{"compound": "O₂Sn", "space_group": "C2/m, No. 12", "method": "HSE06", "calculated lowest direct band-gap energy E_dir [eV]": 3.591, "expt.": "O2Sn (P42/mnm): band gap 3.6 eV (300 K, optical)"}